First-principles data

1. defect chalcopyrite ZnGa2S4, biaxial ε∥ = +1%, (001) plane: DFT-PBEsol volume 20.8 Å3/atom
2. fluorite-type PtAl2 [Fm-3m], +2% biaxial strain in the (001) plane: MEAM (force field) volume 17.6 Å3/atom; vs lab value: unstrained PtAl2 (Fm-3m): volume = 17.20 Å³/atom (diffraction)
3. ordered PbZr0.5Hf0.5O3 [P4mm, #99]: hybrid DFT (HSE06) calculated band gap Eg 3.25 eV
4. In2B4N3P3 [Amm2, #38], at 6 GPa: r²SCAN+rVV10 (remark: doubtful: so small a gap may close between the k-points) calculated band gap Eg 0.03 eV
5. GaP [P63/mmc, #194]: WC mean density of states in a window of roughly ±0.2 eV centred on EF 0.352 states/eV per atom
6. Ge5C [Imm2]: PET-OMat-S (machine-learned potential) volume 19.3 Å3/atom
7. HfSnGe2O8 [I-4, #82]: MACE-MPA-0 (machine-learned potential) elastic stiffness coefficient c44 47.92 GPa
8. layered LiCoO2 [R-3m, #166], biaxial ε∥ = +2%, (0001) plane: hybrid DFT (HSE06) calculated band gap Eg 4.03 eV